Crystal & Space group & Case & Functional & Remark & Result & experiment \\
\hline
SnCdGe$_2$O$_4$ & Cm & - & GGA-PBE & doubtful: it includes the strain energy of another functional's geometry & E$_f$ -0.99 eV per atom & - \\
hexagonal gadolinium oxide & - & - & PW91 & - & magnetic moment per atom 2.80 μ_B/atom & - \\
WNbGe$_2$Si$_2$ & Cm & - & GGA-PBEsol & - & cell length a 8.788 Å; b-axis lattice constant 3.282 Å; c-axis length 6.566 Å; theoretical density 9.035 g/cm3; avg. NN distance r$_{NN}$ 2.662 Å; ∠(a, c) of the conventional cell 111.8 degrees & - \\
GaNaSSe & - & ultrathin sheet & GGA-PBEsol & doubtful & workfunction 6.37 eV & - \\
NaGaSe₂ & No. 140 & in the NaGaTe₂ lattice & WC & - & calculated smallest direct gap 1.423 eV & - \\
lonsdaleite germanium & - & biaxially strained by -0.75% in the (0001) plane & Tersoff (force field) & - & lowest zone-center optical phonon frequency (negative if imaginary) 112.6 cm⁻¹ & - \\
CoAuC₄ & No. 166 & in the CoNiC₄ lattice & GGA-PBEsol & - & avg. NN distance r$_{NN}$ 1.891 Å; mean bond length between the Au site and its 8 nearest neighbours 2.049 Å & - \\
CsKMoF6 & F-43m & +2.4% uniaxial strain along [111] & r²SCAN & - & magnetic moment per atom 0.22 μ_B/atom & - \\
ordered W$_{0.25}$Mo$_{0.75}$S$_2$ & Cm & ε = +1.5% along [001], all other strain components zero & HSE03 & - & calculated smallest direct gap 1.827 eV & - \\
NiO & Fm-3m & at 20 GPa & GGA-PBEsol & doubtful & cell volume per atom 8.0 Å³ per atom & NiO (Fm-3m) at ambient pressure: volume = 9.08 Å³/atom (diffraction) \\
C14 Laves phase TiFe2 & P63/mmc & -0.8% biaxial strain in the (0001) plane & PET-OMat-S (machine-learned potential) & - & E$_{strained}$ − E$_{unstrained}$ 1.204 meV/atom; average in-plane stress (tensile positive) -1.896 GPa & - \\
SnZrO$_4$ & Pmn2$_1$ & - & HSE06@PBE & - & calculated band gap 3.73 eV & - \\
PtHfS$_2$Te$_2$ & - & ultrathin sheet, ΔL/L$_0$ = +3% along the in-plane direction orthogonal to a shortest lattice vector, other dimensions clamped & optB86b-vdW & doubtful & workfunction 4.71 eV & - \\
ordered Ba$_{0.5}$Sr$_{0.5}$Zr$_{0.5}$Ti$_{0.5}$O$_3$ & Pmmm & - & HSE03 & - & calculated band gap 3.58 eV & - \\
scandium nitride (ScN) & P6$_3$mc & at the lattice parameters of InN & HSE & - & calculated smallest direct gap 4.135 eV & unstrained ScN (rock-salt, Fm-3m): smallest direct gap = 2.1 eV \\
Nb$_2$AlScO$_8$ & Cm & - & r²SCAN & doubtful & direction-averaged hole mass m$_h$ (harmonic mean) 4.758 m0 & - \\
Ge2ZrTiO6 & P4mm & - & r²SCAN & doubtful: it includes the strain energy of another functional's geometry & E$_f$ -2.38 eV per atom & - \\
ZrSi2 & Fddd & on the lattice of TaSi2 & GGA-PBE & without LO-TO splitting & highest phonon wavenumber at q = 0 (without LO–TO splitting) 450 cm⁻¹ & - \\
MoW$_2$GeSi$_5$ & Cm & -1% axial strain in the [010] direction & SevenNet-l3i5 (machine-learned potential) & - & cell volume per atom 13.9 Å³ per atom & - \\
CuAu-ordered Ga$_{0.5}$Al$_{0.5}$As & P$\bar{4}$m2 & -3% axial strain in the [100] direction & MACE-MPA-0 (machine-learned potential) & - & cell volume per atom 23.3 Å³ per atom & - \\
CuBaF$_4$ & Cmc2$_1$ & - & GGA-PBE & - & cell length a 4.295 Å; b-axis lattice constant 14.65 Å; c-axis length 5.806 Å; theoretical density 5.033 g/cm3; avg. NN distance r$_{NN}$ 2.123 Å; minimum first-shell coordination distance d$_{min}$ of Cu 1.980 Å & a = 4.476, b = 13.972, c = 5.551 Å (on the paper's own axes) \\
tin triphosphide (SnP$_3$) & R$\bar{3}$m & - & GGA-PBE & - & cell volume per atom 21.6 Å³ per atom & volume = 20.65 Å³/atom (diffraction) \\
γ-copper(I) bromide & - & +2% axial strain in the [111] direction & PBE+D3(BJ) & - & E$_{strained}$ − E$_{unstrained}$ 0.986 meV/atom; tension-positive uniaxial stress 0.684 GPa & - \\
Mg$_2$Sr & I4/mmm & - & GGA-PBE & - & DOS near E$_F$ (about ±0.4 eV) 0.685 states/eV per atom; energy relative to the P63/mmc phase 85.13 meV/atom & - \\
HgS$_2$ & Pa$\bar{3}$ & - & GGA-PBE & without LO-TO splitting & highest phonon wavenumber at q = 0 (without LO–TO splitting) 471 cm⁻¹ & - \\
Hf$_2$ZrS$_6$ & - & ultrathin sheet & vdW-DF-cx & - & electron affinity χ 5.35 eV & - \\
ordered BaZr$_{0.5}$Ti$_{0.5}$O$_3$ & P4/mmm & +3% axial strain in the [110] direction & optB88-vdW & doubtful & electron effective mass m* 0.71 m0 & - \\
AgCo & R$\bar{3}$m & - & GGA-PBE & - & theoretical density 9.505 g/cm3; avg. NN distance r$_{NN}$ 2.715 Å; cell length a 2.715 Å; c-axis length 13.69 Å; mean bond length between the Co site and its 12 nearest neighbours 2.742 Å & - \\
CdHgSSe & R3m & - & GGA-PBE & without LO-TO splitting & highest phonon wavenumber at q = 0 (without LO–TO splitting) 241 cm⁻¹ & - \\
LiFeN & P63mc & +1.5% uniaxial strain along [0001] & vdW-DF-C09 & without LO-TO splitting & highest phonon wavenumber at q = 0 (without LO–TO splitting) 725 cm⁻¹ & - \\
Cu3Au-type InPt$_3$ & - & - & r²SCAN & - & DOS near E$_F$ (about ±0.2 eV) 0.713 states/eV per atom; mean Fermi speed 4.207 10⁵ m/s & - \\
ordered EuS$_{0.5}$Te$_{0.5}$ & P4/mmm & - & WC & - & calculated band gap 0.00 eV & - \\